Si3C2 [R3m, no. 160], point defect B_{C} (site 4 of 4), 25% B / DFT-PBEsol / mean density of states in a window of roughly ±0.4 eV centred on E_F: 0.214 states/eV per atom
(010)-oriented tantala surface [Cmmm, no. 65], 13.1 Å film / DFT (r2SCAN) / surface energy σ: 0.79 J m-2
selenium [P3121, no. 152], neutral point defect V_{Se}, 27-atom cell / PBE+D3(BJ) (remark: doubtful: the moment doesn't fit the electron count, so bands are partly filled on this k-mesh) / net μ_spin per cell: 0.525 Bohr magnetons / maximum local spin moment: 0.070 Bohr magnetons
rock-salt titanium mononitride / DFT-PBEsol / mean density of states in a window of roughly ±0.2 eV centred on E_F: 0.422 states/eV per atom / mean Fermi velocity ⟨v_F⟩: 7.058 10⁵ m/s
silicon carbide [P63/mmc, no. 194] / PW91 / mean density of states in a window of roughly ±0.2 eV centred on E_F: 0.123 states/eV per atom
A7 antimony, neutral point defect N_{i}, 32-atom cell, from the pure elements / SevenNet-l3i5 (machine-learned potential) / formation energy E_f: 1.92 eV
Ga-Al-Zn compound Ga4Al3Zn [Cm, no. 8] / PET-MAD-S 1.6 (machine-learned potential) / transverse elastic wave velocity in the polycrystal: 2.796 km/s / Debye temperature from elastic constants: 347.7 K
Ga3BP4 [P-43m, no. 215] / DFT-PBE / V/N: 18.3 Å³ per atom
TiSnTe4 (titanium tin telluride) [P2/m, no. 10] / PBE+D3(BJ) / mean density of states in a window of roughly ±0.4 eV centred on E_F: 0.597 states/eV per atom
LiAgNb2O6 (lithium silver niobium oxide) [R3, no. 146] / DFT-PBEsol / computed bandgap energy: 2.49 eV
PtNi2 [P2/m], (001) surface, 18.8 Å film / DFT-PBEsol / surface energy σ: 1.79 J m-2
alpha-mercuric sulfide, point defect Tl_{Hg}, 1 in 12 / PBE+D3(BJ) (remark: doubtful) / net μ_spin per cell: 0.076 Bohr magnetons / maximum local spin moment: 0.012 Bohr magnetons
(11-20)-oriented ordered Cd0.5Zn0.5Se surface [P3m1, no. 156], 6.2 Å film / PW91 / E_vac − E_CBM: 3.90 eV
ordered Al0.25Ga0.75As [Pm-3m, no. 221], neutral point defect V_{Ga}, 32-atom cell / DFT-PBE / average displacement of first-nearest-neighbor atoms away from the defect site: 0.110 angstrom / max. displacement of host atoms: 0.129 angstrom
CuMgS2 [C2/m], (100) surface, 6.7 Å film / DFT-PBEsol / work function: 5.30 eV
Ge2Si [I-4m2] / mBJ / computed largest energy gap near the Fermi level: 1.121 eV / computed energy separation between the highest filled and lowest empty states: 1.121 eV
ordered Hf0.25Zr0.5Ti0.25O2 [Pm, no. 6], neutral point defect V_{Zr} (site 1 of 2), 24-atom cell, from the pure elements / DFT-PBE (remark: doubtful) / formation energy E_f: 16.24 eV
GaBNSb [Pmn21, no. 31] / DFT (LDA) / mean density of states in a window of roughly ±0.4 eV centred on E_F: 0.105 states/eV per atom
ordered Sr1.5Ca1.5AuZn0.5Hg0.5 [Amm2, no. 38] / DFT-PBEsol / formation energy per atom: -0.48 eV/atom
HfTiSi2 [P21/m], (010) surface, 5.6 Å film / DFT-PBE / mean density of states in a window of roughly ±0.2 eV centred on E_F: 0.516 states/eV per atom
(10-10)-oriented SnSi5C6 surface [P31m, no. 157], 14.3 Å film / DFT-PBE / ionization potential (IP): 5.86 eV
Rb2CaSnCl5Br [Amm2, no. 38] / DFT (LDA) / V/N: 31.4 Å³ per atom
LiH2OBr [Cmcm, no. 63] / DFT-PBEsol / unit-cell parameter a: 8.020 angstrom / b-axis lattice constant: 7.841 angstrom / c: 7.778 angstrom; vs measured: a = 8.062, b = 7.994, c = 7.946 Å (diffraction, on the paper's own axes)
W2MoGe2Si4 [Fmm2, no. 42], neutral point defect V_{Ge}, 27-atom cell / DFT (r2SCAN) / average displacement of first-nearest-neighbor atoms away from the defect site: -0.035 angstrom / max. displacement of host atoms: 0.220 angstrom